Q: What does r2SCAN+U+rVV10 give for aluminum vanadium oxide (Al2VO5) (space group #63) (remark: the magnetic order is undecided)?
A: The largest atom-resolved magnetic moment is 0.78 Bohr magnetons, the magnetic polarization J is 0.15 T and the energy of the lowest non-ferromagnetic order relative to the ferromagnetic state is 1 meV per magnetic atom.

Task: estimate the r²SCAN result for iron germanide (Fe13Ge2) (space group #12).
Answer: largest atom-resolved magnetic moment 2.78 Bohr magnetons, magnetic polarization J 2.17 T, abs((N_↑ − N_↓)/(N_↑ + N_↓)) at EF 27 % and energy of the lowest non-ferromagnetic order relative to the ferromagnetic state 92 meV per magnetic atom

Task: estimate the r2SCANh result for nickel oxide (Ni5O6) (space group #12).
Answer: largest atom-resolved magnetic moment 1.65 Bohr magnetons, magnetic polarization J 0.00 T and energy of the lowest non-ferromagnetic order relative to the ferromagnetic state -62 meV per magnetic atom

Q: What does r2SCAN+U+rVV10 give for triclinic V2CuO6?
A: The largest atom-resolved magnetic moment is 0.71 Bohr magnetons, the magnetic polarization J is 0.00 T and the energy of the lowest non-ferromagnetic order relative to the ferromagnetic state is -5.7 meV per magnetic atom.
In experiments on it, the ordered moment is 0.7 μB (triclinic, for Cu, 0 K, powder neutron diffraction with NMR extrapolation).

Task: estimate the r²SCAN result for cobalt hydride (Co4H) (space group #164).
Answer: largest atom-resolved magnetic moment 1.95 Bohr magnetons, magnetic polarization J 1.79 T, abs((N_↑ − N_↓)/(N_↑ + N_↓)) at EF 65 % and energy of the lowest non-ferromagnetic order relative to the ferromagnetic state 115.3 meV per magnetic atom

Q: What does r²SCAN give for intermetallic Er2CoAl3 (space group #194) (remark: 4f moments left out)?
A: The largest atom-resolved magnetic moment is 1.23 Bohr magnetons, the magnetic polarization J is 0.00 T, the abs((N_↑ − N_↓)/(N_↑ + N_↓)) at EF is 0.00 % and the energy of the lowest non-ferromagnetic order relative to the ferromagnetic state is -18 meV per magnetic atom.

Task: estimate the r²SCAN result for palladium niobium sulfide (PdNb3S6) (space group #182) (remark: the magnetic order is undecided).
Answer: largest atom-resolved magnetic moment 0.14 Bohr magnetons, magnetic polarization J 0.00 T, abs((N_↑ − N_↓)/(N_↑ + N_↓)) at EF 0.00 % and energy of the lowest non-ferromagnetic order relative to the ferromagnetic state -1 meV per magnetic atom

Q: What does r²SCAN give for yttrium titanium silicide (YTiSi) (space group #216)?
A: The largest atom-resolved magnetic moment is 1.38 Bohr magnetons, the magnetic polarization J is 0.00 T, the abs((N_↑ − N_↓)/(N_↑ + N_↓)) at EF is 0.00 % and the energy of the lowest non-ferromagnetic order relative to the ferromagnetic state is -9 meV per magnetic atom.

Q: What does r²SCAN give for chromium oxide (Cr8O21) (space group #2)?
A: The largest atom-resolved magnetic moment is 2.17 Bohr magnetons, the magnetic polarization J is 0.00 T and the energy of the lowest non-ferromagnetic order relative to the ferromagnetic state is -30 meV per magnetic atom.

Task: estimate the r2SCAN+U result for lithium cobalt iron oxide (Li3Co2FeO6) (space group #12) (remark: the magnetic order is undecided).
Answer: largest atom-resolved magnetic moment 0.93 Bohr magnetons, magnetic polarization J 0.12 T and energy of the lowest non-ferromagnetic order relative to the ferromagnetic state 0.0 meV per magnetic atom

Task: estimate the r²SCAN result for cobalt vanadium selenide (Co2VSe3) (space group #194) (remark: the magnetic order is undecided).
Answer: largest atom-resolved magnetic moment 2.11 Bohr magnetons, magnetic polarization J 0.00 T and abs((N_↑ − N_↓)/(N_↑ + N_↓)) at EF 0.00 %

Task: estimate the r2SCAN+U result for manganese niobium fluoride (MnNbF6) (space group #225).
Answer: largest atom-resolved magnetic moment 4.24 Bohr magnetons, magnetic polarization J 0.00 T and energy of the lowest non-ferromagnetic order relative to the ferromagnetic state -10 meV per magnetic atom

Q: What does r²SCAN give for iron nickel silicide (FeNiSi) (space group #62)?
A: The largest atom-resolved magnetic moment is 2.33 Bohr magnetons, the magnetic polarization J is 0.00 T, the abs((N_↑ − N_↓)/(N_↑ + N_↓)) at EF is 0.00 % and the energy of the lowest non-ferromagnetic order relative to the ferromagnetic state is -48 meV per magnetic atom.

Task: estimate the r²SCAN result for intermetallic Y3NiSn2 (space group #62) (remark: the magnetic order is undecided).
Answer: largest atom-resolved magnetic moment 0.10 Bohr magnetons, magnetic polarization J 0.06 T and abs((N_↑ − N_↓)/(N_↑ + N_↓)) at EF 4 %

Task: estimate the r²SCAN result for Co21Al2B6 (space group Fm-3m).
Answer: largest atom-resolved magnetic moment 2.12 Bohr magnetons, magnetic polarization J 1.08 T, abs((N_↑ − N_↓)/(N_↑ + N_↓)) at EF 56 % and energy of the lowest non-ferromagnetic order relative to the ferromagnetic state 26 meV per magnetic atom

Q: What does r²SCAN give for rhombohedral Fe17Sm2N3 (remark: 4f moments left out)?
A: The largest atom-resolved magnetic moment is 3.02 Bohr magnetons, the magnetic polarization J is 1.87 T, the abs((N_↑ − N_↓)/(N_↑ + N_↓)) at EF is 8 % and the energy of the lowest non-ferromagnetic order relative to the ferromagnetic state is 132 meV per magnetic atom.
When it is measured, the saturation magnetisation is 1.54 T (rhombohedral).

Q: What does r²SCAN give for intermetallic LuMnSn2 (space group #55) (remark: the magnetic order is undecided)?
A: The largest atom-resolved magnetic moment is 3.76 Bohr magnetons, the magnetic polarization J is 0.00 T, the abs((N_↑ − N_↓)/(N_↑ + N_↓)) at EF is 0.00 % and the energy of the lowest non-ferromagnetic order relative to the ferromagnetic state is -2 meV per magnetic atom.

Q: What does r²SCAN give for L12 PtNi3?
A: The largest atom-resolved magnetic moment is 0.90 Bohr magnetons, the magnetic polarization J is 0.70 T, the abs((N_↑ − N_↓)/(N_↑ + N_↓)) at EF is 76 % and the energy of the lowest non-ferromagnetic order relative to the ferromagnetic state is 82 meV per magnetic atom.
Experiment gives it a saturation moment per atom of 0.38 μB (Cu3Au type (L1_2), ordered, annealed, ordered; extrapolated to 0 K).

Task: estimate the r²SCAN result for iron germanide (Fe9Ge) (space group #12).
Answer: largest atom-resolved magnetic moment 2.74 Bohr magnetons, magnetic polarization J 2.26 T, abs((N_↑ − N_↓)/(N_↑ + N_↓)) at EF 18 % and energy of the lowest non-ferromagnetic order relative to the ferromagnetic state 117 meV per magnetic atom

Q: What does r²SCAN give for potassium vanadium oxide (KV4O8) (space group #87)?
A: The largest atom-resolved magnetic moment is 0.99 Bohr magnetons, the magnetic polarization J is 0.41 T, the abs((N_↑ − N_↓)/(N_↑ + N_↓)) at EF is 100 % and the energy of the lowest non-ferromagnetic order relative to the ferromagnetic state is 16 meV per magnetic atom.

Task: estimate the r2SCAN+U result for barium vanadium oxide (Ba3VO5) (space group #140) (remark: the magnetic order is undecided).
Answer: largest atom-resolved magnetic moment 0.71 Bohr magnetons, magnetic polarization J 0.00 T and energy of the lowest non-ferromagnetic order relative to the ferromagnetic state 0.0 meV per magnetic atom

Task: estimate the HSE06 result for calcium iron rhodium oxide (Ca3FeRhO6) (space group #167) (remark: the magnetic order is undecided).
Answer: largest atom-resolved magnetic moment 3.99 Bohr magnetons, magnetic polarization J 0.00 T and energy of the lowest non-ferromagnetic order relative to the ferromagnetic state 0.0 meV per magnetic atom

Task: estimate the r²SCAN result for intermetallic Fe5Ni2 (space group #166).
Answer: largest atom-resolved magnetic moment 3.00 Bohr magnetons, magnetic polarization J 2.29 T, abs((N_↑ − N_↓)/(N_↑ + N_↓)) at EF 64.4 % and energy of the lowest non-ferromagnetic order relative to the ferromagnetic state 119 meV per magnetic atom

Q: What does r²SCAN give for intermetallic Li2La2Co15 (space group #166)?
A: The largest atom-resolved magnetic moment is 1.90 Bohr magnetons, the magnetic polarization J is 1.12 T, the abs((N_↑ − N_↓)/(N_↑ + N_↓)) at EF is 62 % and the energy of the lowest non-ferromagnetic order relative to the ferromagnetic state is 155 meV per magnetic atom.

Q: What does r2SCAN+U give for AlVO3 (space group R-3) (remark: the magnetic order is undecided)?
A: The largest atom-resolved magnetic moment is 1.49 Bohr magnetons and the magnetic polarization J is 0.00 T.

Task: estimate the r²SCAN result for O3-TiNaO2 (remark: the magnetic order is undecided).
Answer: largest atom-resolved magnetic moment 0.67 Bohr magnetons, magnetic polarization J 0.28 T, abs((N_↑ − N_↓)/(N_↑ + N_↓)) at EF 99 % and energy of the lowest non-ferromagnetic order relative to the ferromagnetic state -2 meV per magnetic atom

Q: What does GGA-PBEsol give for intermetallic Nb6Fe7 (space group #166) (remark: the magnetic order is undecided)?
A: The largest atom-resolved magnetic moment is 1.24 Bohr magnetons, the magnetic polarization J is 0.00 T, the abs((N_↑ − N_↓)/(N_↑ + N_↓)) at EF is 0.00 % and the energy of the lowest non-ferromagnetic order relative to the ferromagnetic state is -3 meV per magnetic atom.

Task: estimate the r2SCAN+U result for beta-V2Mn2O7.
Answer: largest atom-resolved magnetic moment 4.14 Bohr magnetons, magnetic polarization J 0.83 T and energy of the lowest non-ferromagnetic order relative to the ferromagnetic state 1 meV per magnetic atom
In experiments on V2Mn2O7 (alpha, triclinic, P-1), the ordered moment is 5.19 μB (single crystal, for Mn, 4 K, single-crystal neutron diffraction refinement).

Task: estimate the r2SCAN+U result for mullite-type Al2Fe2Bi2O9.
Answer: largest atom-resolved magnetic moment 3.97 Bohr magnetons, magnetic polarization J 0.00 T and energy of the lowest non-ferromagnetic order relative to the ferromagnetic state -15 meV per magnetic atom

Q: What does r²SCAN give for intermetallic Th6Mn23 (space group #225)?
A: The largest atom-resolved magnetic moment is 3.82 Bohr magnetons, the magnetic polarization J is 0.65 T, the abs((N_↑ − N_↓)/(N_↑ + N_↓)) at EF is 2 % and the energy of the lowest non-ferromagnetic order relative to the ferromagnetic state is -238 meV per magnetic atom.

Q: What does r2SCAN+rVV10 give for manganese aluminum telluride (MnAl2Te4) (space group #121)?
A: The largest atom-resolved magnetic moment is 4.35 Bohr magnetons, the magnetic polarization J is 0.00 T and the energy of the lowest non-ferromagnetic order relative to the ferromagnetic state is -8 meV per magnetic atom.

Task: estimate the r²SCAN result for tantalum iron arsenide (TaFeAs) (space group #62).
Answer: largest atom-resolved magnetic moment 1.49 Bohr magnetons, magnetic polarization J 0.00 T, abs((N_↑ − N_↓)/(N_↑ + N_↓)) at EF 0.00 % and energy of the lowest non-ferromagnetic order relative to the ferromagnetic state -54 meV per magnetic atom